GaScO3 [R3c, no. 161] was studied in DFT-LDA (remark: doubtful: it includes the strain energy of another functional's geometry), where its energy of mixing from Sc2O3 and Ga2O3 in the R-3c structure equals 30.04 meV/atom.

Sn2Zn6La2Ge [Amm2, no. 38] was studied in LAK, where its calculated band gap equals 0.00 eV.

In experiments on SrLiSbS3 (P21/c), the volume is 24.18 Å³/atom (296 K, diffraction). Within DFT (PBE), SrLiSbS3 [P21/c, no. 14] is found to have a volume of 25.0 Å³/atom.

As measured, the (110) surface of ZnS (F-43m) has an ionisation energy of 7.5 eV ((110) face, photoemission). the zinc-blende ZnS (110) surface (5.7 Å thick film) was studied in DFT-LDA, where its ionization potential equals 6.21 eV.

Experimentally, SiO2 (amorphous) has an ionisation energy of 9.4 eV. the α-cristobalite SiO2 (100) surface [P41212, no. 92] (5.1 Å thick film) was studied in DFT (PBE), where its ionization potential equals 8.53 eV.

A two-dimensional crystal of ordered GaTe0.5S0.5 [R3m, no. 160] (thickness 1 layer) was studied in r2SCAN+D3(BJ), where its mean distance to the nearest neighbour equals 2.463 Å, its height between the outermost atoms equals 4.722 Å and its lattice constant a equals 3.847 Å.

the NbTaTiC3 (110) surface [I4mm, no. 107] (8.9 Å thick film) was studied in r2SCAN+rVV10, where its work function equals 3.77 eV.

Within DFT (PBE), PtCu5 [P-3m1] is found to have a density of states within about 0.4 eV of the Fermi level of 0.323 states/eV per atom.